DFT (PBE) gives Cl1 Mn1 O3 (space group Cmc2<sub>1</sub>, No. 36) a volume of 23.6 Å³/atom.
DFT (r2SCAN) gives KZn4SbAs2 (space group R-3m) a volume of 23.3 Å³/atom.
r2SCAN+U predicts that Fe1 Li3 O5 Pd1 (space group C2/m, No. 12) has a volume of 9.1 Å³/atom.
r2SCAN+U predicts that Mg1 O4 V3 (space group R3m, No. 160) has a volume of 9.9 Å³/atom.
r2SCAN+rVV10 predicts that H1 Mn2 O4 Sc1 (space group P2/c, No. 13) has a volume of 11.3 Å³/atom.
DFT (r2SCAN) gives Bi1 La4 Si2 (space group I4/mmm, No. 139) a volume of 35.5 Å³/atom.
DFT (r2SCAN) gives Mg1 Rh2 Se4 (space group Fd-3m, No. 227) a volume of 21.4 Å³/atom.
r2SCAN+rVV10 predicts that Br6 Mg1 Pd1 (space group Pnn2, No. 34) has a volume of 26.1 Å³/atom.
DFT (PBE) predicts that Bi3 Ca4 Cs1 (space group P4/mmm, No. 123) has a volume of 44.3 Å³/atom.
DFT (PBE) predicts that Cs1 I4 Tl1 (space group I-4, No. 82) has a volume of 55.3 Å³/atom.
r2SCAN+rVV10 gives K3TeO3F3 (space group R3) a volume of 16.7 Å³/atom.
r2SCAN+rVV10 gives Ag1 Ge3 Sb1 Te5 (space group R3m, No. 160) a volume of 27.2 Å³/atom.
DFT (r2SCAN) predicts that Cl4 Mn1 Na1 (space group Fdd2, No. 43) has a volume of 24.1 Å³/atom.
HSE06+D3 predicts that LaBiO2Te (space group Cmcm) has a volume of 20.1 Å³/atom.
r2SCAN+rVV10 gives Cs1 Sb2 Zn1 (space group I4/mmm, No. 139) a volume of 33.7 Å³/atom.
DFT (r2SCAN) gives Al6 Fe6 Hf1 (space group C2/m, No. 12) a volume of 13.7 Å³/atom.
HSE06+D3 gives manganese germanium phosphide (space group I-42d, No. 122) a volume of 20.2 Å³/atom.
DFT (r2SCAN) gives Th2Co2Al (space group C2/c) a volume of 19.4 Å³/atom.
DFT (PBE) predicts that Al2 Ba3 Si2 (space group Immm, No. 71) has a volume of 31.5 Å³/atom. When it is measured, the volume is 29.86 Å³/atom (diffraction).
DFT (r2SCAN) predicts that VW9 (space group I4/mmm) has a volume of 15.6 Å³/atom.
DFT (r2SCAN) predicts that Na1 S3 Ta1 (space group Cmcm, No. 63) has a volume of 19.5 Å³/atom.
r2SCAN+D4 predicts that claudetite II (arsenious oxide) has a volume of 16.3 Å³/atom. In the lab, it shows a volume of 15.74 Å³/atom (diffraction).
DFT (PBE) predicts that B4 N1 Sm3 (space group R-3m, No. 166) has a volume of 13.8 Å³/atom.
r2SCAN+U+rVV10 gives Co1 F4 N2 O2 (space group Cm, No. 8) a volume of 12.8 Å³/atom.